When the (11-20) face of Au3 Zn1 (space group #187) (d_slab = 4.4 Å) is calculated with DFT (PBEsol), the work function is 4.86 eV. When As1 B3 N2 (space group #156) is calculated with r2SCAN+rVV10, the density of states within about 0.4 eV of the Fermi level is 0.077 states/eV per atom. When Al4 Nb2 Y1 (space group #139) is calculated with DFT (r2SCAN) (remark: doubtful: the average over energy may be far from the value at the Fermi level itself, and can even change the other way), the density of states within about 0.4 eV of the Fermi level is 0.549 states/eV per atom. We ran BEEF-vdW on Co3 Ir1 Ni2 Rh2 (space group #12) (remark: doubtful: it includes the strain energy of another functional's geometry) and found that its energy of mixing from IrRh2Ni5 and IrRh2Co5 in the I4/mmm structure is -4.997 meV/atom. We ran DFT (PBEsol) on a neutral niobium-on-aluminum antisite defect (NbAl) in Al1 Nb1 O4 (space group #15) (supercell size: 24 atoms, reference: pure elements) (remark: doubtful) and found that its formation energy is 2.60 eV. When fluorine substituting for oxygen (FO) in Ba2 Fe1 O6 Ru1 (space group #225) (on 1 of 24 sublattice sites) is calculated with hybrid DFT (HSE06) (remark: not the ground state), the density of states within about 0.4 eV of the Fermi level is 0.086 states/eV per atom, the spin polarisation near the Fermi level is -100 % and the largest spin moment on one atom is 4.094 μB. We ran SCAN+rVV10 on a neutral tin vacancy (VSn) (site 3 of 6) in ordered Sn0.6Ge0.3Si0.1 (space group #8) (supercell size: 30 atoms, reference: pure elements) (remark: doubtful: it includes the strain energy of another functional's geometry) and found that its formation energy is 1.48 eV. We ran LDA+SOC on the (010) face of B4 Re1 U1 (space group #65) (d_slab = 9.3 Å) (remark: doubtful: it includes the strain energy of another functional's geometry) and found that its surface energy is 3.21 J/m². We ran DFT (r2SCAN) on indium substituting for silver (InAg) in chalcopyrite AgAlSe2 (space group #122) (on 1 of 8 sublattice sites) and found that its lattice constant a is 6.122 Å, its lattice constant c is 10.77 Å, its mean distance from the doped site to its 4 nearest neighbours is 2.956 Å and its change in volume per atom is 2.692 %. When a neutral neptunium vacancy (VNp) in Np3 Se4 (space group #220) (cell size N_atoms = 28) is calculated with DFT (PBEsol), the mean outward shift of the defect site's first shell of neighbours is 0.043 Å and the largest shift of a host atom is 0.098 Å. We ran DFT (r2SCAN) on Cu2HgI4 (space group P-42m) and found that its lattice constant a is 6.100 Å and its lattice constant c is 6.326 Å. Experiment gives Cu2HgI4 (P-42m) a = 6.08, c = 6.135 Å (diffraction). When a neutral cadmium vacancy (VCd) (site 2 of 3) in ordered Cd0.375Zn0.625S0.5Se0.5 (space group #156) (cell size N_atoms = 48) is calculated with DFT (r2SCAN) (remark: doubtful: the moment doesn't fit the electron count, so bands are partly filled on this k-mesh), the net spin moment of the cell is 0.750 μB and the largest spin moment on one atom is 0.102 μB. We ran MS-B86bl on the (101) face of Ru1 Ta3 W2 (space group #123) (d_slab = 12.1 Å) and found that its work function is 3.66 eV. We ran r2SCAN+SOC on neutral interstitial fluorine (F_i) in F1 Pb3 Sr5 (space group #69) (cell size N_atoms = 36) and found that its density of states within about 0.4 eV of the Fermi level is 0.500 states/eV per atom. We ran DFT (r2SCAN) on a neutral germanium-on-palladium antisite defect (GePd) (site 3 of 3) in Ge1 Pd5 Ru1 Si2 (space group #38) (cell size N_atoms = 36) and found that its mean outward shift of the defect site's first shell of neighbours is -0.047 Å and its largest shift of a host atom is 0.482 Å. We ran r2SCAN+SOC on zinc substituting for aluminum (ZnAl) (site 4 of 5) in Ag1 Al7 La2 (space group #99) (on 1 of 28 sublattice sites) (remark: doubtful: it includes the strain energy of another functional's geometry) and found that its substitution energy is -0.20 eV. We ran DFT (PBEsol) on Mo2 Ta5 (space group #139) and found that its density of states within about 0.2 eV of the Fermi level is 0.989 states/eV per atom. When Cu2 Si2 U1 (space group #129) is calculated with DFT (PBEsol), the density of states within about 0.4 eV of the Fermi level is 1.341 states/eV per atom, the spin polarisation near the Fermi level is 71.27 % and the largest spin moment on one atom is 1.883 μB. Experimentally, Cu2 Si2 U1 (I4/mmm) has an ordered moment of 2 μB (for U, neutron powder diffraction). When the (001) face of Nb2 Ti1 (space group #63) (d_slab = 11.9 Å) is calculated with DFT (r2SCAN), the density of states within about 0.2 eV of the Fermi level is 1.350 states/eV per atom. When the (110) face of Ag1 Hf1 Zn1 (space group #107) (d_slab = 10.8 Å) is calculated with DFT (r2SCAN), the surface energy is 1.46 J/m². When scandium substituting for titanium (ScTi) in Al1 Au1 Ti1 (space group #216) (on 1 of 8 sublattice sites) is calculated with optB88-vdW (remark: doubtful: it includes the strain energy of another functional's geometry), the substitution energy is -0.34 eV. When a neutral silicon vacancy (VSi) (site 3 of 9) in Ge4 Si9 Sn1 (space group #160) (cell size N_atoms = 42) is calculated with DFT (PBEsol), the density of states within about 0.4 eV of the Fermi level is 0.162 states/eV per atom. When ordered SnSe0.25S0.75 (space group #8) is calculated with mBEEF, the onset of strong absorption (10 per μm) is 1.439 eV, the reflectance at 589 nm is 49.83 %, the refractive index at 589 nm is 4.820, the extinction coefficient at 589 nm is 2.135, the refractive index at 193 nm is 1.057 and the extinction coefficient at 193 nm is 2.007. We ran hybrid DFT (HSE06) on Ge substituting for As (site 4 of 4) in Ga2Al2PAs3 (space group Cm) (1 in 12) and found that its theoretical widest gap near the Fermi level is 1.683 eV and its theoretical gap between filled and empty levels is 0.000 eV.